Computed values

BaMg2As2O8 (R-3, no. 148) | GW (G0W0@HSE06) | computed lowest direct band-gap energy E_dir: 7.189 eV
CdHg2ZnTe2S2 (Cm, no. 8) | MACE-MPA-0 (machine-learned potential) | formation enthalpy: -0.33 eV per atom
Zr3IrCu2Zn3 (P-62m, no. 189) | MACE-MPA-0 (machine-learned potential) (remark: without LO-TO splitting) | highest optical phonon frequency at Γ: 185 cm^-1
Rb2OsO2F4 (C2/m, no. 12) | DFT (r2SCAN) | average electronic part of the relative permittivity: 2.546 | zero-frequency electronic refractive index (directional average): 1.596
Rb2AuCl (Cmcm, no. 63) | hybrid DFT (HSE06) | formation enthalpy: -1.14 eV per atom
CdZn3Se3Te (Cm, no. 8), -3% [001] uniaxial strain | DFT (PBEsol) | softest optical mode frequency at q = 0 (negative if unstable): 29.07 cm^-1
lead hafnium oxide (Ima2, no. 46) | DFT (r2SCAN) | softest optical mode frequency at q = 0 (negative if unstable): 33.98 cm^-1
SrCa3Ag6In2 (Pm, no. 6) | GAM | formation enthalpy: -0.09 eV per atom
ordered In1.5Al0.5Te3 (R3, no. 146) | DFT (r2SCAN) | volume per atom: 31.2 A^3/atom
W2VMo (Fm-3m, no. 225), constrained to the Nb2VMo lattice | BEEF-vdW | density of electronic states g(E) within roughly 0.2 eV on either side of the Fermi level: 0.493 states/eV per atom | Fermi-surface average of vF: 6.348 10⁵ m/s
Li2RbPS4 (I-42m, no. 121) | TASK | computed E_gap: 3.68 eV
Ca4AsSe2Cl (I4/mmm, no. 139) | mTASK | computed lowest direct band-gap energy E_dir: 2.977 eV
Ag2CrO2 (P-3m1, no. 164) | hybrid DFT (HSE06) | formation enthalpy: -1.22 eV per atom
TaPd (P4/nmm), +1.6% uniaxial strain along [100] | hybrid DFT (HSE06) | volume per atom: 16.4 A^3/atom
Ti4Zr4BiSb3 (Amm2, no. 38) | PET-OMat-S (machine-learned potential) | formation enthalpy: -0.37 eV per atom
BaCu2S2 (I41/amd, no. 141), -2% (001) biaxial strain | PET-OMAD-S (machine-learned potential) | volume per atom: 23.4 A^3/atom [experiment: unstrained BaCu2S2 (Pnma): volume = 19.67 Å³/atom (diffraction)]
MgGe2 (R-3m), on the lattice of MgSi2 | vdW-DF2 | density of electronic states g(E) within roughly 0.2 eV on either side of the Fermi level: 0.345 states/eV per atom | Fermi-surface average of vF: 7.054 10⁵ m/s
Ta2NbN3 (P-62c, no. 190) | hybrid DFT (HSE06) | density of electronic states g(E) within roughly 0.4 eV on either side of the Fermi level: 0.074 states/eV per atom
magnesium zirconium trioxide (R32, no. 155) | DFT (r2SCAN) (remark: doubtful: two programs disagree under PBEsol) | lattice constant c: 15.34 angstrom
CaCd2ZnSe4 (R3m, no. 160), at p = 1 GPa | PET-MAD-S 1.6 (machine-learned potential) (remark: without LO-TO splitting) | highest optical phonon frequency at Γ: 264 cm^-1
InGa3AsBi3 (R3m, no. 160) | DFT (PBEsol) (remark: without LO-TO splitting) | highest optical phonon frequency at Γ: 233 cm^-1
MgRhF6 (R-3, no. 148) | mBEEF | largest local magnetic moment (spin contribution): 0.737 Bohr magnetons
YScAgIn (F-43m, no. 216) | SevenNet-l3i5 (machine-learned potential) | G_VRH: 14.01 GPa | Hill-averaged Young's modulus: 39.14 GPa | C11: 75.84 GPa | C12: 56.56 GPa | C44: 18.00 GPa | polycrystalline Poisson's ratio ν (Hill average): 0.396
AgZnSn (F-43m, no. 216) | DFT (r2SCAN) | volume per atom: 21.3 A^3/atom
InAl2As3 (Imm2), -3.6% biaxial strain in the (001) plane | DFT (PBEsol) | volume per atom: 23.6 A^3/atom
Tl2ZrF6 (P-3m1), +3% biaxial strain in the (0001) plane | hybrid DFT (HSE06) | computed E_gap: 6.14 eV
AgCuSn (P-6m2, no. 187), constrained to the AgCuGa lattice | hybrid DFT (HSE06) | computed E_gap: 0.00 eV
Pt2SnPb (P-6m2) | DFT (LDA) | volume per atom: 20.5 A^3/atom
Sn3Se2Te (P21/m, no. 11) | MACE-MPA-0 (machine-learned potential) | compression modulus: 41 GPa
K2SiCl6 (Fm-3m, no. 225) | N12 | compression modulus: 13 GPa
PtNi (R-3m, no. 166), +1% (11-20) biaxial strain | LDA+SOC | net magnetization: 0.45 μB/atom [experiment: unstrained PtNi (disordered, Fm-3m): saturation moment per atom = 0.25 μB (disordered, vibrating sample magnetometer)]
CuGaS2 (Cc) | DFT (PBEsol) (remark: doubtful: it relaxed to a cell whose proportions differ from the given one's by over 8%; without LO-TO splitting) | highest optical phonon frequency at Γ: 355 cm^-1 [experiment: CuGaS2 (chalcopyrite, I-42d): highest zone-centre phonon = 372 cm⁻¹ (Raman spectroscopy)]